DFT results

PBEsol+DMFT run on HfScNbB6 in P-6m2, #187 finished: calculated bandgap energy = 0.0 eV
LC-ωPBE run on rock salt yttrium mononitride in Fm-3m, #225 finished: calculated bandgap energy = 5.8 eV; vs experiment: band gap = 1.5 eV
r²SCAN run on Ti2ZnGe3, (110)-oriented film, about 8 Å thick (on the ordered crystal's own axes), with Zr for the outermost Ti finished: calculated bandgap energy = 0.0 eV
HISS run on Sc2Cu2Bi in P4/mbm, (101) surface, 10.0 Å film finished: calculated bandgap energy = 0.0 eV
PBEsol run on Sc3IrGa2Al3 in P-62m, #189, (10-10) surface plane, 17.2 Å film finished: calculated bandgap energy = 0.0 eV
LDA run on YScO4 in Cm finished: calculated bandgap energy = 3.4 eV
HSE06 run on WCuAl in P3112, (11-20) surface, 8.8 Å film finished: calculated bandgap energy = 0.0 eV
HSEsol run on TiTa6Nb2 in P-3m1, #164, (0001) surface plane, 17.0 Å film finished: calculated bandgap energy = 0.0 eV
HSE06 run on La4Zn4Si3Ge in C2 finished: calculated bandgap energy = 0.0 eV
HSE03 run on ordered In0.5Ga0.5S in Cm, #8 finished: calculated bandgap energy = 2.3 eV
LDA run on Ba2SrS3 in P-3m1, #164, (10-10) surface plane, 11.4 Å film finished: calculated bandgap energy = 1.2 eV
r²SCAN run on scheelite-type scandium vanadate in I41/a, #88, (001) surface plane, 5.3 Å film finished: calculated bandgap energy = 3.3 eV; vs experiment: bulk ScVO4 (I41/amd): optical gap = 3.49 eV (77 K, lowest band of the luminescence excitation spectrum)
PBEsol run on PtAgO2 in P2/m, (001) surface, 8.4 Å film finished: calculated bandgap energy = 0.0 eV
HSE06+D3 run on CdZn2Se3 in P21/m, #11 finished: calculated bandgap energy = 2.2 eV
SCAN+rVV10 run on Nb8Pt in Fmmm, #69 finished: calculated bandgap energy = 0.0 eV
PBEsol run on Cu3Al2GaTe6 in P31m finished: calculated bandgap energy = 0.0 eV
HSE03 run on Ca2MgO3 in Immm, #71, (100) surface plane, 9.7 Å film finished: calculated bandgap energy = 3.0 eV
r²SCAN run on InGa2B2P5 in R3m, #160, (11-20) surface plane, 7.3 Å film finished: calculated bandgap energy = 0.9 eV
HSE06 run on MgY3Pd2CuAl2 in Amm2, #38, (110) surface plane, 5.7 Å film finished: calculated bandgap energy = 0.0 eV
r²SCAN+D3(BJ)-ATM run on YZn2Ga in P63/mmc, #194, (10-10) surface plane, 11.1 Å film finished: calculated bandgap energy = 0.0 eV
HSE06 run on Ca2PdAu, (110)-oriented film, about 10 Å thick, with Sc for the outermost Ca finished: calculated bandgap energy = 0.0 eV
MS0 run on Cu2VSe2S2 in Cmm2, #35 finished: calculated bandgap energy = 0.0 eV
HISS run on GaAl2Te3 in C2/m finished: calculated bandgap energy = 2.2 eV
sX-LDA run on RaCd2P2 in I4/mmm, (101) surface, 12.2 Å film finished: calculated bandgap energy = 0.8 eV
PBEsol run on Zr3N2 in Immm finished: calculated bandgap energy = 0.0 eV
sX-LDA run on CdHg2Se2Te in Cmc21, #36, (110) surface plane, 6.6 Å film finished: calculated bandgap energy = 1.8 eV
r²SCAN run on OsBiSe in P21/c, (010) surface, 6.4 Å film finished: calculated bandgap energy = 0.2 eV
r²SCAN+D3(BJ) run on AgHS in Aem2, #39, 2D form, 4 layers finished: calculated bandgap energy = 2.0 eV
BEEF-vdW run on CsVCl6 in F-43m, #216, (110) surface plane, 7.1 Å film finished: calculated bandgap energy = 1.1 eV
HSE06 run on ordered Hf0.5Ti1.5P in I4mm, #107, (100) surface plane, 7.2 Å film finished: calculated bandgap energy = 0.0 eV
HSE06 run on Al2SSe2 in Imm2, #44, (110) surface plane, 10.8 Å film finished: calculated bandgap energy = 3.3 eV
HSE06 run on Cs2KIrF6 in Fm-3m, #225 finished: calculated bandgap energy = 4.7 eV